cubic BP by rSCAN (remark: doubtful: it includes the strain energy of another functional's geometry) => formation enthalpy -0.49 eV per atom; vs measured: formation enthalpy -115 kJ/mol (give or take 0.024, from β-rhombohedral boron and white phosphorus, at 298 K, by fluorine combustion calorimetry)
rhombohedral GeSe [R3m], 2D sheet, 1 ML by LDA (remark: doubtful) => CBM depth below vacuum 3.72 eV; vs measured: GeSe (Pnma): electron affinity 4.27 eV (ionisation energy less the band gap)
Hf5NbC2N4 [P-3m1], Zr substituting for Hf (site 1 of 3), 20% Zr by PBEsol => cell length a 3.195 angstrom, c-axis length 15.61 angstrom, average distance from the dopant site to its 6 nearest neighbors 2.296 angstrom, per-atom volume change ΔV/V_0 0.703 %
TaSe2 [P6_3/mmc], 2D sheet, 1 ML by optB88-vdW => workfunction 5.54 eV; vs measured: TaSe2 (P63/mmc): work function 5.5 eV (film, 4 layers, in-situ ultraviolet photoemission)
SnSi11 [Cm], neutral vacancy on the Si sublattice (VSi) (site 11 of 11), 36-atom supercell, Si-rich conditions by PET-MAD-S 1.6 (machine-learned potential) => E_f 1.50 eV
CdMnSeTe [R3m] by PBEsol (remark: not the ground state) => Voigt–Reuss–Hill shear modulus 13.90 GPa, Hill Young's modulus E_H 37.91 GPa, C11 72.33 GPa, C12 40.18 GPa, C13 32.03 GPa, C33 67.39 GPa
SnGe4Se2Te3(010) slab [Cm], d_slab = 4.1 Å by PBEsol => ionisation energy 4.60 eV
RuNiSi4 [P4/mmm], substitutional Ag on the Ru site (AgRu), 1/4 substitution by MACE-MPA-0 (machine-learned potential) => substitution energy E_sub 2.60 eV
NiAg3(110) slab [P4/mmm], d_slab = 8.0 Å by SevenNet-l3i5 (machine-learned potential) => γ_surf 0.91 J m-2
Pb2TiSnO6 [Amm2] by LDA (remark: doubtful: it includes the strain energy of another functional's geometry) => formation enthalpy -2.02 eV per atom
B2 TiZn(110) slab [Pm-3m], d_slab = 10.9 Å by optB88-vdW => calculated bandgap energy 0.00 eV
AlS, substitutional Sn on the Al site (SnAl) in a sheet, 1/18 substitution by HSE06 (remark: doubtful) => total spin moment per cell 1 μB